Calculated properties

DFT-LDA predicts that Li2In2SiSe6 [Cc] has a ΔE_f of -0.73 eV/atom.
BLYP predicts that 2-MnP4 [P-1] has a calculated band gap of 0.36 eV. Experiment gives MnP4 (monoclinic 8-layer (8L), C2/c) a band gap of 0.28 eV (single crystal, thermal gap, twice the resistivity activation energy, resistivity vs temperature).
HSE06+D3 gives BaFeF4 [Cmc2_1] a calculated minimum direct band gap of 4.01 eV.
r2SCAN0 gives SrIn2As2 [P6_3/mmc] a calculated minimum direct band gap of 1.07 eV.
MS2 predicts that ZnTe has a longitudinal elastic wave velocity of 3.82 km/s, a transverse sound velocity of 2.10 km/s and a T_Debye of 228 K. Experiment gives it a longitudinal speed of sound of 3.8 km/s (298 K) and a Debye temperature of 223 K.
HSE06 hybrid DFT predicts that Tl2CeP2S7 [P2_1/c] has a m_spin(Ce) of 0.98 Bohr magnetons.
B3LYP predicts that Mn7SiO12 [I4_1/acd] has a total magnetic moment per atom of 1.45 μB/atom.
r2SCAN+rVV10 gives delafossite CuFeO2 [R-3m] a m_spin(Fe) of 3.85 Bohr magnetons. Experiment gives CuFeO2 (R-3m) an ordered moment of 4.4 μB (for Fe, by neutron diffraction).
vdW-DF2 predicts that tetragonal ZrAl3 has an a-axis lattice constant of 4.057 angstrom and a lattice parameter c of 17.561 angstrom. Experimentally, ZrAl3 (I4/mmm) has a = 3.999, c = 17.283 Å.
GGA-PBEsol gives rock salt VN a bulk modulus K of 346 GPa. Experiment gives VN (Fm-3m) a bulk modulus of 267.7 GPa (film, from elastic constants measured by line-focus acoustic microscopy).
OFR2 gives stannite-type Cu2ZnSnSe4 a ΔE_f of -0.41 eV/atom. Measurements on Cu2ZnSnSe4 (I-4) find a formation enthalpy of -391.91 kJ/mol (298 K, calorimetry from elements).
rVV10 gives H4B2O4 [P2_1/c] a calculated minimum direct band gap of 4.65 eV.
CAM-B3LYP gives zircon (ZrSiO4) (based on the r2SCAN crystal structure) a calculated band gap of 9.79 eV. As measured, ZrSiO4 (I41/amd) has a band gap of 7.1 eV (estimate from synchrotron-excited luminescence spectra).
r2SCAN+D3 gives rutile-type ZnF2 a bulk modulus K of 119 GPa. When it is measured, the bulk modulus is 105.2 GPa (adiabatic).
PET-OMATPES (a learned potential that was trained on r2SCAN), at its own relaxed structure and not DFT's predicts that C15 YFe2 [Fd-3m] has a ΔE_f of 0.03 eV/atom.
r2SCAN meta-GGA gives NiTa2O6 [P42/mnm] an atomisation energy per atom of 6.87 eV/atom.
RPBE gives rock salt LiBr a zone-center TO phonon frequency of 105 cm⁻¹. In experiments on it, the zone-centre TO phonon is 170.9 cm⁻¹ (300 K).
DFT-LDA predicts that cuprostibite (Cu2Sb) has an a-axis lattice constant of 3.923 angstrom and a lattice parameter c of 5.953 angstrom. Experiment gives it a = 3.99, c = 6.09 Å (Cu2Sb type).
r2SCAN+D3 predicts that CdMoTeO6 [P-42_1m] (remark: D3 may have made this false) has an average volume per atom of 13.9 A^3/atom. Experiment gives it a volume of 14.05 Å³/atom (diffraction).
LAK gives Li2ZnSnSe4 [Pc] a calculated band gap of 2.20 eV. In the lab, Li2ZnSnSe4 (Pc) shows a band gap of 1.87 eV (monoclinic).
vdW-DF2 gives Fe2P-type Pt2Ge a ΔE_f of -0.20 eV/atom.
GGA-PBE gives Cu2MgSiS4 [Pmn2_1] an a-axis lattice constant of 7.599 angstrom, a b-axis lattice constant of 6.459 angstrom and a lattice parameter c of 6.214 angstrom. Experiment gives it a = 7.563, b = 6.448, c = 6.179 Å (293 K, diffraction, on the paper's own axes).
revPBE+D3 predicts that MnWO4 [P2/c] (remark: D3 may have made this false; in its own antiferromagnetic order) has a total magnetic moment per atom of 0.00 μB/atom.
r2SCAN meta-GGA predicts that DyFeO3 [Pnma] (remark: 4f moments left out) has a m_spin(Fe) of 3.80 Bohr magnetons.
r2SCAN+D4 gives rutile SnO2 a ΔE_f of -1.93 eV/atom. Experiment gives SnO2 (P42/mnm) a formation enthalpy of -580 kJ/mol (rutile).
revPBE+D3 predicts that rock salt TbN has a ΔE_f of -1.76 eV/atom. Experiment gives TbN (Fm-3m) a formation enthalpy of -332 kJ/mol (rock salt).
AM05 gives monoclinic perovskite BiMnO3 [C2/c] a calculated band gap of 0.00 eV. Experiment gives BiMnO3 (C2/c) a band gap of 0.9 eV (monoclinic distorted perovskite, powder, soft X-ray emission and absorption).
LAK gives beta-AgI [P6_3mc] a ΔE_f of -0.42 eV/atom. In experiments on it, the formation enthalpy is -14.9 kcal/mol (hexagonal).
r2SCAN with independent particles and G0W0's gap, at 589 nm gives chalcopyrite ZnSiP2 (based on the r2SCAN crystal structure) a refraction index of 3.22 and a n_max − n_min of 0.0229. As measured, it has a refractive index of 3.31 (at 600 nm, in the basal plane, 300 K) and a size of the birefringence of 0.007 (at 2066 nm, 300 K).
RPBE predicts that portlandite (Ca(OH)2) has a shear modulus (isotropic average) of 10.9 GPa, an isotropic modulus of elasticity E of 25.9 GPa, a ν (polycrystalline) of 0.183, an elastic modulus C11 of 79.2 GPa, an elastic modulus C12 of 22.7 GPa and an elastic modulus C13 of 0.4 GPa. Experimentally, it has a shear modulus of 21.2 GPa (single crystal, Brillouin scattering), a Young's modulus of 52.2 GPa (single crystal, Brillouin scattering), a Poisson's ratio of 0.305, a C11 of 102 GPa (single crystal, Brillouin scattering), a C12 of 36.18 GPa (portlandite) and a C13 of 8.4 GPa (portlandite, single crystal, Brillouin spectroscopy).
r2SCAN0 predicts that BiSeI [Pnma] has an average volume per atom of 34.7 A^3/atom. When it is measured, the volume is 32.34 Å³/atom (293 K, diffraction).
r2SCAN meta-GGA gives Nb4AlC3 MAX phase an elastic modulus C33 of 362 GPa, an elastic modulus C44 of 168 GPa and an elastic modulus C66 of 157 GPa.